Computed values

r2SCAN meta-GGA predicts that orthorhombic PScTi (Pnma) has a magnetization M of 0.0 μB/atom.
HSE06 hybrid DFT gives monoclinic GeSc2Te4 (C2/m) a computed band-gap energy of 0.8 eV.
r2SCAN meta-GGA predicts that orthorhombic GeRh5V2 (Pbam) has a cell volume per atom of 14 Å³/atom.
r2SCAN meta-GGA gives SmZrPt6 (Fm-3m) (remark: 4f moments left out) a magnetization M of 0.0 μB/atom.
r2SCANh predicts that GeTe7Se8O32 (P1) has a ΔHf of -0.9 eV/atom.
r2SCAN meta-GGA gives monoclinic Al9Rh2 (P21/c) a computed band-gap energy of 0.0 eV.
the study of a defect (r2SCAN, against HSE06's band edges) gives Ni_Ge in orthorhombic GeO4Sr2 (Pna21) a defect formation energy for a midgap Fermi level, minimized over the allowed atomic chemical potentials of 0.47 eV.
r2SCAN meta-GGA predicts that the (10-11) surface of rhombohedral O14SnTi3Y4 (R-3m) (remark: may be polar) has a surface energy per unit area of 1.6 J/m^2.
r2SCAN+rVV10 gives tetragonal C2K2 (I41/acd) a compression modulus of 22 GPa.
r2SCAN+rVV10 predicts that the (110) surface of cubic BeTe (F-43m) (atoms: as cut) has a semi-local DFT ionization potential (IP) of 5.06 eV and an EA (semi-local DFT) of 2.75 eV.
the study of a defect in HSE06 (with r2SCAN's lattice and size correction) predicts that Ga_Zn in monoclinic Ag2F8Zn3 (C2/m) has an acceptor transition level of the defect above the valence band maximum (HSE06) of 3.59 eV.
In the lab, AlCu2GaTe4 (alloy, I-42d) shows a band gap of 1.45 eV (nanostructure). HSE06+D3 gives tetragonal AlCu2GaTe4 (I-4) a computed band-gap energy of 1.7 eV.
r2SCAN meta-GGA gives monoclinic O7Sc5 (C2/m) a ρ of 4.27 g/cm3, a signed distance to the hull of all other phases (positive above) of 57 meV per atom, a cohesive energy (E_coh) of 7.03 eV/atom and a total density of states (TDOS) at EF of 0.12 per eV per atom.
r2SCAN+U predicts that monoclinic MgNiO6Si2 (C2/c) has a cell volume per atom of 10 Å³/atom.
r2SCAN+rVV10 predicts that PbGe3 (P-4m2) has a ρ of 6.60 g/cm3, a signed distance to the hull of all other phases (positive above) of 189 meV per atom, a cohesive energy (E_coh) of 3.63 eV/atom and a total density of states (TDOS) at EF of 0.07 per eV per atom.
r2SCAN meta-GGA gives MgGa (I41/a) a G-modulus of 23 GPa and a Young's modulus of 61 GPa.
the study of a defect (r2SCAN, against HSE06's band edges) gives Co_Ti in monoclinic O15Pb5Ti2Zr3 (Cm) a defect formation energy for a midgap Fermi level, minimized over the allowed atomic chemical potentials of 0.32 eV.
r2SCAN meta-GGA gives BaSrO2 (P4/mmm) a magnetization M of 0.0 μB/atom.
r2SCAN meta-GGA predicts that the (113) surface of tetragonal Mn2Pd9Tl (P4/mmm) has a work function φ of 4.7 eV.
r2SCAN meta-GGA gives rhombohedral Al5La2Zn12 (R-3m) an average energy of a set of vacancies of 0.35 eV.
r2SCAN meta-GGA gives triclinic Bi3NbO36Ta12 (P1) a G-modulus of 70 GPa and a Young's modulus of 167 GPa.
HSE06 hybrid DFT gives orthorhombic AsInMg2N4 (Pmn21) a computed band-gap energy of 3.0 eV.
r2SCAN+rVV10 gives the (21-34) surface of rhombohedral PbSnTe2 (R-3m) a surface energy per unit area of 0.4 J/m^2.
r2SCAN+rVV10 predicts that V_S^× in spinel Al2CdS4 (Fd-3m) (S-rich) has an energy of formation of 3.3 eV.